Simulation summary

## monoclinic SnGeSi$_4$ [Cm]
PET-OMat-S (machine-learned potential) results
V/N: 23 Å3/atom

## tetragonal AgGa$_2$AsTe$_2$ [I$\bar{4}$m2]
DFT (PBEsol) results
V/N: 27 Å3/atom

## tetragonal Pd$_2$PtSn [P4/mmm]
r2SCAN meta-GGA results
V/N: 16 Å3/atom

## tetragonal SrHgF$_4$ [P4/nmm], superlattice period 2 + 2
r2SCAN meta-GGA results
V/N: 15 Å3/atom

## SnC [P42/mnm]
DFT (PBEsol) results
V/N: 17 Å3/atom

## orthorhombic ordered GaAs$_{0.5}$P$_{0.5}$ [Cmmm]
r2SCAN meta-GGA results
V/N: 23 Å3/atom

## trigonal ordered Cd$_{0.5}$Zn$_{0.5}$S$_{0.75}$Te$_{0.25}$ [P3m1]
mBEEF results
V/N: 25 Å3/atom

## CsMgAs [P4/nmm]
r2SCAN meta-GGA results
V/N: 31 Å3/atom

## BaIr2Cd [R-3m]
rMS-RPBEl results
V/N: 26 Å3/atom

## hexagonal Ti$_2$Se [P6$_3$/mmc], -1.2% equibiaxial strain in (0001)
SevenNet-l3i5 (machine-learned potential) results
V/N: 17 Å3/atom
measured: unstrained Ti2Se (Pnnm): volume = 16.46 Å³/atom (diffraction)

## rhombohedral ordered SnPbSe$_{0.5}$Te$_{1.5}$ [R3m]
r²SCAN+rVV10 results
V/N: 32 Å3/atom

## hexagonal diamond silicon
DFT (PBEsol) results
V/N: 20 Å3/atom
measured: Si (Fd-3m): volume = 20.02 Å³/atom (298 K, diffraction)

## tetragonal gadolinium fluorosulfide (GdSF) [P4/nmm]
r2SCAN meta-GGA results
V/N: 17 Å3/atom
measured: volume = 16.75 Å³/atom (diffraction)

## orthorhombic Tl$_3$NbO$_4$ [Imm2], pressure: 6 GPa
MACE-MPA-0 (machine-learned potential) results
V/N: 19 Å3/atom

## hexagonal Ti$_4$AuSiC$_2$ [P$\bar{6}$m2]
HISS results
V/N: 13 Å3/atom

## cubic ZrAuAl [F$\bar{4}$3m], +1% equibiaxial strain in (001)
PET-OMat-S (machine-learned potential) results
V/N: 21 Å3/atom

## tetragonal Ta$_2$Ru [I4/mmm]
WC results
V/N: 16 Å3/atom

## tetragonal ordered Cs$_{1.5}$Rb$_{0.5}$Se [P$\bar{4}$m2], pressure: 0.5 GPa
r2SCAN meta-GGA results
V/N: 47 Å3/atom

## tetragonal Y$_2$IrIn [P4/mmm]
r²SCAN+rVV10+SOC results
V/N: 23 Å3/atom

## triclinic Au$_4$Se$_4$Br$_3$F [P1]
r2SCAN meta-GGA results
V/N: 28 Å3/atom

## cubic potassium hexafluoroplatinate(IV) (K$_2$PtF$_6$) [Fm$\bar{3}$m]
vdW-DF2 results
V/N: 17 Å3/atom
measured: K2PtF6 (P-3m1): volume = 14.81 Å³/atom (diffraction)

## Sr2CaZn3 [P4/mmm]
revTPSS results
V/N: 26 Å3/atom

## tetragonal LaIn$_2$O$_4$I [P4/mmm]
AM05 results
V/N: 19 Å3/atom

## tetragonal NbTiSi [I4/mmm]
r2SCAN meta-GGA results
V/N: 16 Å3/atom

## In4Si3GeO14 [P1]
DFT (PBEsol) results
remark: doubtful: the cell isn't fully relaxed
V/N: 12 Å3/atom

## Ga5P2As3 [R3m]
GFN1-xTB (tight binding) results
V/N: 23 Å3/atom

## tetragonal Hf$_2$ZrSiO$_8$ [I$\bar{4}$]
r2SCAN meta-GGA results
V/N: 11 Å3/atom

## monoclinic In$_3$Ga$_2$P$_2$Bi$_3$ [C2]
r²SCAN+D3(BJ)+SOC results
V/N: 30 Å3/atom

## tetragonal LaIrSb$_2$ [P4/nmm]
BLYP results
remark: doubtful: it relaxed to a cell whose proportions differ from the given one's by over 8%
V/N: 27 Å3/atom

## tetragonal Ni$_4$Se$_3$O [I$\bar{4}$2m]
HISS results
V/N: 16 Å3/atom

## tetragonal La$_3$Zn$_2$Ge [P4/mmm]
r2SCAN meta-GGA results
V/N: 27 Å3/atom

## trigonal selenium, -2% equibiaxial strain in (0001)
rev-vdW-DF2 results
V/N: 25 Å3/atom
measured: unstrained Se (P3221): volume = 27.10 Å³/atom (diffraction)